{"compound": "MgLaNi2Bi2", "space_group": "P-3m1", "method": "HSE06", "softest optical mode frequency at q = 0 (negative if unstable) [cm-1]": 56.89}
{"compound": "AlNb2C", "space_group": "R-3m, #166", "method": "HSE06", "softest optical mode frequency at q = 0 (negative if unstable) [cm-1]": 169.1}
{"compound": "CdZnMg4S6", "space_group": "C2/m, #12", "system": "under 20 GPa pressure", "method": "DD-RSH-CAM", "calculated energy gap [eV]": 3.42}
{"compound": "In2Mg2Ba", "space_group": "I4/mmm, #139", "method": "PET-MAD-S 1.6 (machine-learned potential)", "formation energy from the elements [eV per atom]": -0.43}
{"compound": "PdZr8", "space_group": "I4/mmm, #139", "method": "SG4", "volume [Å^3/atom]": 21.1}
{"compound": "ScRbTe2", "space_group": "P63/mmc, #194", "system": "biaxial ε∥ = -0.8%, (0001) plane", "method": "r2SCAN", "volume [Å^3/atom]": 33.9}
{"compound": "Sn2Pb4SeTe5", "space_group": "P3m1, #156", "method": "HSE06", "calculated energy gap [eV]": 0.77}
{"compound": "AlSc2N", "space_group": "P63/mmc, #194", "method": "LDA", "volume [Å^3/atom]": 15.4}
{"compound": "GaLiSTe", "space_group": "Cc, #9", "method": "HSE06", "calculated direct band gap [eV]": 3.035, "isotropic shear modulus μ (Hill approximation) [GPa]": 18.91, "E_Hill [GPa]": 48.51, "ν (Hill average)": 0.282, "isotropic aggregate VP [km/s]": 3.957, "polycrystalline shear wave velocity [km/s]": 2.179}
{"compound": "IrGe", "space_group": "P213, #198", "method": "MACE-MPA-0 (machine-learned potential)", "volume [Å^3/atom]": 14.7, "expt.": "IrGe (Pnma): volume = 15.37 Å³/atom (diffraction)"}
{"compound": "NbVP2", "space_group": "Pmc21, #26", "system": "using the VWP2 cell parameters", "method": "r2SCAN", "dimensionless electron–phonon coupling λel-ph": 0.276, "electron mean free path at 300 K [nm]": 5.481}
{"compound": "2H-copper aluminum oxide", "system": "uniaxially strained by -3% along [1-100]", "method": "r2SCAN", "volume [Å^3/atom]": 9.7, "expt.": "unstrained CuAlO2 (P63/mmc): volume = 9.99 Å³/atom (diffraction)"}
{"compound": "Ag2ScInS4", "space_group": "I-4", "method": "PET-MAD-S 1.6 (machine-learned potential)", "formation energy from the elements [eV per atom]": -0.95}
{"compound": "CaZnSe2", "space_group": "R-3m", "method": "HSE06", "softest optical mode frequency at q = 0 (negative if unstable) [cm-1]": 64.21}
{"compound": "KGaTe2", "space_group": "I4/mcm", "method": "r2SCAN", "softest optical mode frequency at q = 0 (negative if unstable) [cm-1]": 60.67}
{"compound": "Cd3PbSe4", "space_group": "I-42m, #121", "method": "HSE06", "calculated energy gap [eV]": 1.83}
{"compound": "Al3BP3Sb", "space_group": "P3m1, #156", "system": "under 2 GPa pressure", "method": "PET-OMat-S (machine-learned potential)", "remark": "without LO-TO splitting", "ω_max(Γ) [cm-1]": 582}
{"compound": "GaAgHf", "space_group": "P-6m2, #187", "system": "using the HfPdGa cell parameters", "method": "MS2", "electronic density of states near the Fermi level (within about 0.2 eV) [states/eV per atom]": 0.545, "mean Fermi speed [10⁵ m/s]": 4.691}
{"compound": "potassium diiodoaurate (KAuI2)", "space_group": "P63/mmc, #194", "method": "HISS+SOC", "Debye temperature derived from elastic moduli [K]": 52.22}
{"compound": "Zn3Hg4CdSe8", "space_group": "R3m, #160", "method": "PBEsol", "volume [Å^3/atom]": 26.2}
{"compound": "W2Re2S7Se", "space_group": "P3m1", "method": "TM", "remark": "doubtful: it includes the strain energy of another functional's geometry", "formation energy from the elements [eV per atom]": -0.60}
{"compound": "In2CaSiGe", "space_group": "C2/m, #12", "method": "rev-vdW-DF2", "electronic density of states near the Fermi level (within about 0.4 eV) [states/eV per atom]": 0.175}
{"compound": "ThK2GeSeS3", "space_group": "Pm, #6", "method": "LAK", "remark": "doubtful", "hole eff. mass (directional harmonic avg.) [m_e]": 0.731}
{"compound": "Mg3HgSe4", "space_group": "P-43m, #215", "method": "optB86b-vdW", "softest optical mode frequency at q = 0 (negative if unstable) [cm-1]": 36.18}
{"compound": "Mg3Cd3S2Se4", "space_group": "P-3m1, #164", "method": "ωB97X", "calculated direct band gap [eV]": 6.071}
{"compound": "CdHgSe2", "space_group": "P4/mmm", "method": "PBEsol+D3(BJ)", "electronic density of states near the Fermi level (within about 0.4 eV) [states/eV per atom]": 0.307, "highest zone-center phonon frequency of the computed cell [cm-1]": 180.6}
{"compound": "TiNiGe", "space_group": "Pnma", "method": "r2SCAN+rVV10", "volume [Å^3/atom]": 13.6}
{"compound": "Pb4CdSTe4", "space_group": "R-3m", "system": "at 6 GPa", "method": "r2SCAN", "lattice constant a [angstrom]": 4.335, "lattice constant c [angstrom]": 52.73, "ρ_calc [g cm⁻³]": 8.611, "avg. NN distance rNN [angstrom]": 3.020, "shortest S–X distance (X in the first shell) [angstrom]": 2.925, "longest S–X distance (X = first-shell neighbor) [angstrom]": 2.925}
{"compound": "Ni2PtCo3", "space_group": "P3m1, #156", "method": "r2SCAN", "remark": "without LO-TO splitting", "ω_max(Γ) [cm-1]": 290}
{"compound": "PdSrO3", "space_group": "C2/m, #12", "method": "r2SCAN", "softest optical mode frequency at q = 0 (negative if unstable) [cm-1]": 73.92, "direction-averaged optical dielectric constant": 5.471, "mean long-wavelength refractive index": 2.339}
{"compound": "AlCoTa", "space_group": "Imma, #74", "method": "PBEsol", "formation energy from the elements [eV per atom]": -0.40}
{"compound": "cobalt disilicide (CoSi2)", "space_group": "I4/mcm, #140", "system": "under 1.5 GPa pressure", "method": "PBEsol", "softest optical mode frequency at q = 0 (negative if unstable) [cm-1]": 176.7}